Calculations on t-Na3SbS4 with DFT (PBE) yield a bulk elastic modulus of 19 GPa.

With r2SCAN+rVV10, we obtain for Sc2BeB2C in Pmm2, #25 a bulk elastic modulus of 179 GPa.

With DFT (r2SCAN), we obtain for LaB9 in P-3m1, #164 a bulk elastic modulus of 162 GPa.

With DFT (r2SCAN), we obtain for Eu2C6SF in P3m1, #156 a bulk elastic modulus of 103 GPa.

With DFT (r2SCAN), we obtain for ZrSiO4 in I4_1/amd, #141 a bulk elastic modulus of 226 GPa. In the lab, ZrSiO4 (I41/amd) shows a bulk modulus of 230 GPa (zircon, tetragonal, earlier measurement).

With DFT (r2SCAN), we obtain for CrH in P6_3/mmc, #194 a bulk elastic modulus of 84 GPa. Experiment gives it a bulk modulus of 248 GPa (298 K, DAC XRD compression).

Calculations on SrPdIn2 in Cmcm, #63 with DFT (r2SCAN) yield a bulk elastic modulus of 52 GPa.

Calculations on Mo3Ni3SiP2 in P-62m, #189 with DFT (r2SCAN) yield a bulk elastic modulus of 255 GPa.

Calculations on CaAuIn in Pnma, #62 with DFT (r2SCAN) yield a bulk elastic modulus of 65 GPa.

Calculations on TiMnSb2 in P-3m1, #164 with DFT (PBE) yield a bulk elastic modulus of 70 GPa.

With DFT (r2SCAN), we obtain for Sc3Rh5In2 in R-3m a bulk elastic modulus of 162 GPa.

With DFT (PBE), we obtain for CeNi3In2 in P6/mmm, #191 a bulk elastic modulus of 98 GPa.

Calculations on SrCaCdSb2 in Cmc2_1, #36 with r2SCAN+rVV10 yield a bulk elastic modulus of 40 GPa.

Calculations on GdAl4C4 in P-3m1, #164 with DFT (r2SCAN) yield a bulk elastic modulus of 159 GPa.

With r2SCAN+rVV10, we obtain for LiUF6 in R-3 a bulk elastic modulus of 25 GPa.

Calculations on VMo4AlC4 in P3m1, #156 with DFT (r2SCAN) yield a bulk elastic modulus of 240 GPa.

With r2SCAN+rVV10, we obtain for CdPdF6 in R-3, #148 a bulk elastic modulus of 44 GPa.

Calculations on Ni3B4 in Immm, #71 with DFT (PBE) yield a bulk elastic modulus of 247 GPa.

Calculations on Na2H(OH) in Pnma with DFT (PBE) yield a bulk elastic modulus of 14 GPa.

Calculations on PrOs4B4 in P4_2/nmc, #137 with DFT (PBE) yield a bulk elastic modulus of 267 GPa.

Calculations on NaTl-type LiZn in Fd-3m with DFT (r2SCAN) yield a bulk elastic modulus of 48 GPa.

With DFT (r2SCAN), we obtain for zircon-type LaVO4 a bulk elastic modulus of 115 GPa. In the lab, LaVO4 (I41/amd) shows a bulk modulus of 93 GPa (nanostructure, high-pressure XRD).

With DFT (r2SCAN), we obtain for alpha-Ta2C in P-3m1 a bulk elastic modulus of 273 GPa.

With DFT (r2SCAN), we obtain for Pt4B3 in R3m a bulk elastic modulus of 215 GPa.

With r2SCAN+rVV10, we obtain for K4Li3As7Te7O42 in P312, #149 a bulk elastic modulus of 77 GPa.

With DFT (PBE), we obtain for V2N in Pnnm, #58 a bulk elastic modulus of 257 GPa.

Calculations on HfTaInC in R3m, #160 with DFT (r2SCAN) yield a bulk elastic modulus of 162 GPa.

Calculations on Mg2Si in Fm-3m with DFT (r2SCAN) yield a bulk elastic modulus of 58 GPa. As measured, Mg2Si (Fm-3m) has a bulk modulus of 55 GPa (Voigt average from measured stiffnesses).

Calculations on Cr6NiPt in Pm-3, #200 with DFT (r2SCAN) yield a bulk elastic modulus of 129 GPa.

With DFT (r2SCAN), we obtain for SrZn2 in Imma, #74 a bulk elastic modulus of 40 GPa.

Calculations on FeNiGe in Cmcm with DFT (r2SCAN) yield a bulk elastic modulus of 154 GPa.

With r2SCAN+rVV10, we obtain for Ga(SO4)F in C2/c, #15 a bulk elastic modulus of 87 GPa.